First-principles data

Q: What does DFT-PBEsol give for bismuth niobate (Cmmm, no. 65)?
A: The bulk modulus is 164 GPa.

Q: What does MACE-MPA-0 (machine-learned potential) give for PbGe2C (R3m, no. 160)?
A: The bulk modulus is 55 GPa.

Task: estimate the revPBE result for elemental silver (Fm-3m, no. 225).
Answer: bulk modulus 78 GPa
Experimentally, it has a bulk modulus of 101 GPa.

Task: estimate the PET-MAD-S 1.6 (machine-learned potential) result for Ti4C3N (Pm-3m, no. 221).
Answer: bulk modulus 255 GPa

Task: estimate the DFT-PBE result for GaSc3O6 (R-3, no. 148).
Answer: bulk modulus 141 GPa

Task: estimate the DFT-PBEsol result for fluorite-type PtGa2 (Fm-3m).
Answer: bulk modulus 130 GPa

Q: What does WC give for CaMg2Bi2 (P-3m1) (on the lattice of CaMg2Sb2)?
A: The bulk modulus is 49 GPa.
Experimentally, unstrained CaMg2Bi2 (P-3m1) has a bulk modulus of 37 GPa (synchrotron XRD in a diamond anvil cell).

Task: estimate the SevenNet-0 (machine-learned potential) result for Fe2PtPd (Cmmm, no. 65).
Answer: bulk modulus 129 GPa